DFT results

r2SCAN+rVV10 gives I substituting for Cl in BaVO3Cl in Pnma (1 in 8) a calculated largest energy gap near the Fermi level of 1.922 eV and a calculated energy gap between occupied and unoccupied states of 1.922 eV.

N12 predicts that orthorhombic MnNiGe in Pnma (remark: doubtful: it includes the strain energy of another functional's geometry) has an E_f of -0.39 eV atom⁻¹.

HSE06 predicts that the (0001) surface of Ti2V4W3 in P-3m1 (8.0 Å film) has a calculated bandgap energy of 0.00 eV.

PBEsol predicts that Nb replacing Co in L12-ordered CoPt3 (x_Nb = 11.1%) has an electronic DOS in a window of about ±0.4 eV centered on the Fermi energy of 1.305 states/eV per atom, an electron spin polarization in an energy window around EF of -42.00 %, a M_tot per cell of 22.56 Bohr magnetons and a maximum local spin moment of 1.966 Bohr magnetons.

HSE06 predicts that a (010)-oriented surface of monoclinic InAl2P3 in #9 (11.9 Å thick film) has an ionization potential (IP) of 5.99 eV.

r2SCAN predicts that the (001) surface of NbNiSi in Pnma (10.5 Å film) has an electron work function of 4.13 eV.

HSE06 predicts that a (10-10)-oriented surface of hexagonal Zr2RuGa3 in #194 (9.0 Å thick film) has an electron work function of 3.67 eV.

r2SCAN+SOC gives Se substituting for P in Ca2Ni4PAs3 in P-4m2 (1 in 4) (remark: doubtful: it includes the strain energy of another functional's geometry) a substitution energy E_sub of 0.30 eV.

r2SCAN gives a neutral Cu vacancy in CuCrO2 in Cmcm (32-atom cell, from the pure elements) (remark: doubtful) an E_form of 1.27 eV.

HSE06 predicts that a neutral Pd vacancy defect (12-fold site) in tetragonal ScPd5Si in #123 (28-atom cell, chemical potentials of the pure elements) (remark: doubtful: it includes the strain energy of another functional's geometry) has an E_form of 2.29 eV.

HSE12 predicts that rhombohedral Mg2Ga in #155 has an electronic DOS in a window of about ±0.2 eV centered on the Fermi energy of 0.295 states/eV per atom.

PBEsol predicts that monoclinic CaSnGe3O9 in #5 has a mixing enthalpy with respect to C2 CaGe4O9 and C2 CaSn4O9 of -31.96 meV/atom.

optB88-vdW predicts that a (11-20)-oriented surface of rhombohedral HfZr2NbN4 in #166 (4.8 Å thick film) has an electronic DOS in a window of about ±0.2 eV centered on the Fermi energy of 0.664 states/eV per atom.

rVV10 gives the neutral H interstitial in monoclinic Ge4Si11C in #8 (supercell of 32 atoms) an electronic DOS in a window of about ±0.4 eV centered on the Fermi energy of 0.086 states/eV per atom.

r2SCAN gives a (110)-oriented surface of tetragonal Ca3Pd2Au in #123 (7.4 Å thick film) an electronic DOS in a window of about ±0.2 eV centered on the Fermi energy of 0.296 states/eV per atom.

HSE12s predicts that a (111)-oriented surface of cubic Na2PdH6 in #225 (16.7 Å thick film) (remark: doubtful: it includes the strain energy of another functional's geometry) has a surface energy per unit area of 0.17 J/m^2.

PBEsol gives hexagonal Hf5In in #189 a softest optical mode frequency at q = 0 (negative if unstable) of 75.56 cm^-1.

r2SCAN predicts that a (10-10)-oriented surface of trigonal Ca2H3Br in #164 (10.0 Å thick film) has an ionization potential (IP) of 3.42 eV.

PBEsol gives a (100)-oriented surface of tetragonal CrFeCo2 in #119 (6.9 Å thick film) (remark: doubtful) an electron work function of 4.64 eV.

LDA gives a neutral W vacancy (site 3 of 3) in W2Se3Te in P-6m2 (36-atom cell, from the pure elements) (remark: doubtful: it includes the strain energy of another functional's geometry) an E_form of 4.99 eV.

HSE12 predicts that a neutral Hf vacancy defect in a sheet of HfVS2Se2 (supercell of 36 atoms) has a M_tot per cell of 4.012 Bohr magnetons and a maximum local spin moment of 1.115 Bohr magnetons.

r2SCAN predicts that a neutral Sb vacancy (next to 4 Ga) in InGa3Sb4 in Pmm2 (32-atom cell, from the pure elements) (remark: doubtful: the cell's symmetry or starting geometry may have kept it from a lower structure) has an E_form of 3.70 eV.

HSE06 predicts that a (110)-oriented surface of cubic Rb2AgNiF6 in #225 (5.9 Å thick film) has an ionization potential (IP) of 7.07 eV.

LDA predicts that orthorhombic YCuMnTe3 in #63 has an electronic DOS in a window of about ±0.4 eV centered on the Fermi energy of 0.237 states/eV per atom, an electron spin polarization in an energy window around EF of 7.91 % and a maximum local spin moment of 4.467 Bohr magnetons.

LDA gives a freestanding sheet of monoclinic Sb2SeTe2 in #12 (layer number N = 1) a calculated bandgap energy of 0.60 eV. Experimentally, bulk Sb2SeTe2 (alloy, R-3m) has a band gap of 0.38 eV (4.2 K, infrared transmission).

MACE-MPA-0 (machine-learned potential) predicts that orthorhombic Ta5Ru6Pt in #71 (remark: without LO-TO splitting) has an ω_max(Γ) of 226 cm^-1.

PET-OMAD-S (machine-learned potential) predicts that orthorhombic Au3In5Sb in #44 (remark: without LO-TO splitting) has an ω_max(Γ) of 143 cm^-1.

PBEsol predicts that a (010)-oriented surface of monoclinic KHO in #14 (7.9 Å thick film) has a calculated direct band gap of 2.908 eV.

RS-DDH gives S substituting for O (site 1 of 3) in Rb2NaMnO4 in P21/m (1 in 16) a calculated largest energy gap near the Fermi level of 4.366 eV, a calculated energy gap between occupied and unoccupied states of 4.366 eV, a M_tot per cell of 8 Bohr magnetons and a maximum local spin moment of 1.685 Bohr magnetons.

PBEsol predicts that orthorhombic Ti6CrMnIr4 in #38 has an electronic DOS in a window of about ±0.4 eV centered on the Fermi energy of 0.541 states/eV per atom and a mixing enthalpy with respect to Cmmm Ti6CrMn5 and Cmmm Ti6CrIr5 of -82.02 meV/atom.

r2SCAN predicts that vanadium replacing Nb in trigonal niobium monosulfide (NbS) in #164 (site fraction 1/18) has a cell length a of 3.294 Å, a lattice parameter c of 6.599 Å, an average of the 6 shortest interatomic distances from the doping site of 2.465 Å and a relative change in volume per atom of -0.655 %.

vdW-DF2 gives a (100) slab of TlInSe (around 11 Å in thickness, indices relative to the ordered structure's axes, outermost Tl exchanged for Ag) an electron affinity χ of 3.77 eV.